Crystal	Space group	Case	Method	Volume per atom [Å3/atom]	expt.
rhombohedral CdS	R3m	input structure: variant 2 in space group R3m	PET-OMat-S (machine-learned potential)	26.2	CdS (F-43m): volume = 24.81 Å³/atom (diffraction)